r²SCAN with the gap of HSE06, with independent particles gives BiAuO2 (space group No. 11) a highest principal long-wave refractive index of 2.56 and an energy of the single oscillator that stands for its dispersion of 5.5 eV.
r²SCAN+U gives inverse trirutile Cr2WO6 (space group P42/mnm) a lowest optical vibration at Γ of 96 cm⁻¹.
DFT-r2SCAN predicts that Y2PtSe (space group P63/mmc) has a volume of 24 Å³/atom.
r²SCAN, from the optical spectrum gives Ta4Fe4Si7 (space group No. 139) a plasma energy of the free electrons of 2.29 eV.
In the lab, BiCuP2Se6 (P-31c) shows a band gap of 1.2 eV (powder, 295 K, diffuse reflectance). r²SCAN+rVV10 predicts that BiCuP2Se6 (space group No. 148) has a calculated band gap of 1.4 eV.
DFT-r2SCAN predicts that YZr2N3 (space group No. 164) has a resistivity at 300 K of a square wire 8 nm wide in r2SCAN of 30.0 μΩ cm.
r²SCANh gives CaTa2N4 (space group No. 40) a calculated band gap of 2.0 eV.
PBEsol, with HSE06's band energies gives Ga2SiTe (space group P-4m2) (carriers: electrons) an acoustic phonons' share of the electrons' resistance, to the nearest 5% of 20 %, an electrons' density-of-states mass on HSE06's bands of 0.33 mₑ and a valley factor of the electrons of 1.0.
r²SCAN+rVV10 predicts that KCu2VSe4 (space group No. 40) has a shear modulus of 12 GPa and a Young's modulus of 32 GPa.
DFT-r2SCAN predicts that Mo4Ru (11-26) (space group No. 166) has a work function of 4.0 eV.
HSE06, on the structure from r²SCAN+rVV10, of the electrons alone, at long wavelengths predicts that NaAlTe2 (space group No. 140) has a birefringence in HSE06 of 0.283 and a refractive index in HSE06 of 2.579.
DFT-r2SCAN gives CaY2Te4 (space group No. 10) a lattice thermal conductivity in its best direction at 300 K by the Boltzmann equation in r2SCAN of 4.18 W/(m K).
r²SCAN+rVV10 predicts that Ca3PbSe4 (space group No. 221) has a net moment of 0.0 μB/atom.
DFT-r2SCAN gives ScRu4Ga3 (space group No. 47) a volume of 14 Å³/atom.
DFT-r2SCAN gives InAlO3 (space group No. 148) an electronic permittivity by r2SCAN of 3.78.
DFT-r2SCAN gives the (11-23) facet of Ag6(TeO6)(O2) (space group No. 148) a surface energy of 0.6 J/m2.
r²SCAN+rVV10 gives Rb3TeSe2 (0001) (space group No. 189) a surface energy of 0.3 J/m2.
r²SCAN+rVV10 predicts that Mg4CdTe5 (310) (space group No. 82) has a surface energy of 0.5 J/m2.
DFT-HSE06 gives cubic perovskite PbHfO3 (carriers: holes) a hole mass in HSE06, in the lightest direction of 0.50 mₑ, a hole mass in HSE06, in the heaviest direction of 0.50 mₑ, an assured density-of-states mass of the holes in HSE06 of 1.14 mₑ, a complexity factor of the holes in HSE06 of 3.4, an assured complexity factor of the holes in HSE06 of 3.4 and a least vertical distance from the holes' band to the next, near its edge, in HSE06 of 0.57 eV.
DFT-r2SCAN predicts that V5Al2C3 (space group No. 166) has a volume of 11 Å³/atom.
DFT-r2SCAN gives LaGaSe2 (space group No. 166) a shear modulus of 20 GPa and a Young's modulus of 52 GPa.
r²SCAN, with independent particles predicts that VRh (space group No. 65) has a film's extinction coefficient k at 193 nm of 2.62, a film's refractive index n at 193 nm of 0.89 and a thickness for an optical density of 3 at 193 nm of 43 nm.
r²SCAN+rVV10, with independent particles gives Ba6P3O (space group Cmc21) a film's extinction coefficient k at 248 nm of 1.40 and a film's refractive index n at 248 nm of 1.95.
DFT-HSE06 predicts that SbCl5 (space group No. 194) has a calculated least direct gap of 2.91 eV.